First-principles data

Formula & Symmetry & System & Theory & Remark & Result & experiment \\
\hline
orthorhombic ZnGeN2 & Pna21 & -1.5% uniaxial strain along [010] & PBE & - & m$_h$* (harmonic average over directions) 0.468 m_0; E$_{strained}$ − E$_{unstrained}$ 2.100 meV per atom; uniaxial stress (+ tensile, − compressive) -3.718 GPa & - \\
Li6NBr3 & Fm-3m & at 8 GPa & rSCAN & - & atomic volume 14.8 A^3/atom & Li6NBr3 (Fm-3m) at ambient pressure: volume = 17.59 Å³/atom (diffraction) \\
SiH4 & Cmcm & - & RPBE & doubtful: it includes the strain energy of another functional's geometry & formation energy per atom 0.54 eV atom⁻¹ & - \\
chalcopyrite copper aluminum disulfide & I$\bar{4}$2d & - & SevenNet-l3i5 (machine-learned potential) & - & atomic volume 18.7 A^3/atom & volume = 18.38 Å³/atom (diffraction) \\
rutile TiO2 & P42/mnm & +0.5% biaxial strain in the (001) plane & revPBE & - & atomic volume 10.9 A^3/atom & unstrained TiO2 (P42/mnm): volume = 10.40 Å³/atom (diffraction) \\
MgPb & P-6m2 & - & PBEsol & without LO-TO splitting & ω$_{max}$(Γ) 184 cm^-1 & - \\
W$_3$MoGeSi$_7$ & Imm2 & +2.4% biaxial strain parallel to (001) & PBE & - & calculated band gap E$_g$ 0.00 eV & - \\
In$_2$AlGaO$_6$ & R3 & -3% biaxial strain parallel to (0001) & PBE0@PBE & - & calculated minimum direct energy gap 4.500 eV & - \\